We ran hybrid DFT (HSE06) on Sn substituting for As in RbK2Cu3As2 (R-3m) (1 in 8) and found that its calculated widest gap near the Fermi level is 0.842 eV, its calculated gap between filled and empty levels is 0.000 eV, its net spin moment of the cell is 1 μB and its largest spin moment on one atom is 0.262 μB. We ran BLYP+U on an oxygen substitutional on fluorine (5-fold site) in Fr₂CuF₅ (No. 123) (20% O) and found that its largest spin moment on one atom is 1.180 μB. As measured, Ag2CdGeS4 (Pna21) has an optical gap of 2.32 eV (at an unstated temperature, by diffuse reflectance spectroscopy). When Ag₂CdGeS₄ (No. 121) is calculated with hybrid DFT (HSE06), the calculated band gap is 1.7 eV. When the (100) surface of Pd2CuAl (I4/mmm) (12.0 Å film) is calculated with MS0 (remark: doubtful: it includes the strain energy of another functional's geometry), the surface energy is 1.8 J/m². When the (100) surface of MgY2S3 (I4/mmm) (7.6 Å film) is calculated with DFT (PBEsol), the work function is 3.0 eV. We ran HISS on the (100) surface of Mg2HfGa5 (I4/mmm) (8.0 Å film) and found that its calculated band gap is 0.0 eV. When a cobalt substitutional on nickel in ZrNiInSe₃ (No. 63) (1 in 6) is calculated with DFT (PBEsol), the substitution energy is 0.4 eV. We ran rVV10 on NbV₃S₈ (No. 44) and found that its formation energy is -1.0 eV per atom. When a scandium substitutional on aluminum in gahnite (zinc aluminate) (1 in 16) is calculated with DD-RSH-CAM, the calculated widest gap near the Fermi level is 7.989 eV and the calculated gap between filled and empty levels is 7.989 eV. We ran r2SCAN+SOC on a neutral silver vacancy in Sc₃Pt₂Ag₃ (No. 157) (24-atom cell) and found that its density of states within about 0.4 eV of the Fermi level is 0.590 states/eV per atom. We ran DFT (r2SCAN) on Pb substituting for Ga in GaAl3Sb4 (Pm) (1 in 4) and found that its substitution energy is 1.2 eV. We ran DFT (r2SCAN) on TiTa₂Nb₂ (100) (No. 12) (20.0 Å film) and found that its density of states within about 0.2 eV of the Fermi level is 1.355 states/eV per atom. When a neutral cesium vacancy (8-fold site) in Cs₃AgF₄ (No. 71) (32-atom cell, from the pure elements) is calculated with r2SCAN+D3(BJ)-ATM, the formation energy is 4.5 eV. When RbBeCl₃ (010) (No. 36) (13.7 Å film) is calculated with DFT (r2SCAN), the ionization potential is 7.2 eV. When BiAs₃Se₆ (No. 11) is calculated with DFT (r2SCAN) (remark: doubtful: it includes the strain energy of another functional's geometry), the formation energy is -0.2 eV per atom. When a neutral antimony vacancy (site 2 of 2) in La₈Sb₅Te (No. 82) (28-atom cell) is calculated with r2SCAN+D3(BJ), the density of states within about 0.4 eV of the Fermi level is 0.969 states/eV per atom.